DFT results

Calculations on PuTlCl5 [C2/c] with r2SCAN+rVV10 yield a nearest-neighbour bond length d(Pu–Cl) of 2.53 Å and a nearest-neighbour bond length d(Tl–Cl) of 3.16 Å. Calculations on Cs2LiSnBr5 [Cmc21] with r2SCAN+rVV10 yield a Vzz at the Li nucleus of 0.108 ×10²¹ V/m², a Li quadrupolar asymmetry parameter ηQ of 0.33, a modulus of the lithium nuclear quadrupole coupling e²Qq/h of 0.104 MHz, a highest Li NQR frequency of 0.053 MHz, a Vzz at the Sn nucleus of -6.95 ×10²¹ V/m² and a Sn quadrupolar asymmetry parameter ηQ of 0.43. With r²SCAN, we obtain for pyrochlore Re2Cd2O7 a cell volume per atom of 12.2 Å^3/atom. Experiment gives Re2Cd2O7 (Fd-3m) a volume of 12.13 Å³/atom (diffraction). Calculations on Bi4SnCa3 [Pmn21] with r2SCAN+rVV10 yield a bismuth 6p band centre (filled states only, Fermi level at zero) of -2.15 eV. Calculations on the 119Sn Mössbauer spectrum of Th3SnC [Cmcm] with r²SCAN yield an isomeric shift of Sn referred to CaSnO3 or SnO2 of 1.87 mm/s, a Sn quadrupole splitting of 0.53 mm/s, a Vzz at the Sn nucleus of -6.29 ×10²¹ V/m² and a Sn quadrupolar asymmetry parameter ηQ of 0.24. With r²SCAN, we obtain for MgAgYF6 [P42nm] an average Bader charge of Ag of 0.79 e, an average Bader charge of Y of 2.40 e, an average Bader charge of Mg of 1.80 e and an average Bader charge of F of -0.83 e. Calculations on Al11Ca [I41/amd] with r²SCAN yield a worst-axis resistivity scaling figure of merit ρ0 × λ of 13.0 ×10⁻¹⁶ Ω m². With r²SCAN, we obtain for potassium yttrium diphosphate [Cmcm] (remark: elastically unstable) an elastic constant C11 of 138 GPa, an elastic constant C12 of 25.0 GPa, an elastic constant C13 of 48.3 GPa, an elastic constant C22 of 70.1 GPa, an elastic constant C23 of 8.2 GPa and an elastic constant C33 of 69.4 GPa. With r²SCAN, we obtain for Ga3Ir5 [Cmmm] an absorption cross section per unit volume of a small sphere in water from 400 to 700 nm of 13 μm²/μm³ and an absorption cross section per unit volume of a small sphere in water from 700 to 1350 nm of 4.6 μm²/μm³. Calculations on V2Sr3O6 [P-1] with r2SCAN+U yield a hole effective mass at 9° from the c axis of 3.9 m₀ and a mh* at 14° from [110] of 5.3 m₀. With r²SCAN, we obtain for Al2Sc [P63/mmc] an imaginary dielectric function ε2 (interband only) at 3 eV of 15 and an imaginary dielectric function ε2 (interband only) at 5 eV of 9.9. Calculations on ZnCoFeTi [Pmmm] with r²SCAN yield an absorption cross section per unit volume of a small sphere in water from 400 to 700 nm of 11 μm²/μm³ and an absorption cross section per unit volume of a small sphere in water from 700 to 1350 nm of 3.8 μm²/μm³. With r2SCAN+rVV10, we obtain for scandium monotelluride [P4/nmm] an unscreened plasma energy of the conduction electrons of 3.57 eV, a minimum unscreened plasma energy over polarizations of 1.73 eV, an energy of the lowest plasmon mode of 16.82 eV, a solar-weighted absorptance of an optically thick sample of 60 %, a fraction of daylight transmitted by a 10-nm-thick film of 65 % and a bandwidth of hyperbolic dispersion of 0.47 eV. With r²SCAN, we obtain for LaMg2Cu2 [I4/mmm] a worst-axis resistivity scaling figure of merit ρ0 × λ of 10.8 ×10⁻¹⁶ Ω m². With HSE06, we obtain for NiYSrSe3 [C2/m] a calculated band gap Eg of 1.30 eV. Calculations on IrLa2Ge3 [Pmm2] with r²SCAN yield a real relative permittivity (n² − k²) at 633 nm of 1.3 and an imaginary part of the dielectric constant at a wavelength of 633 nm of 19.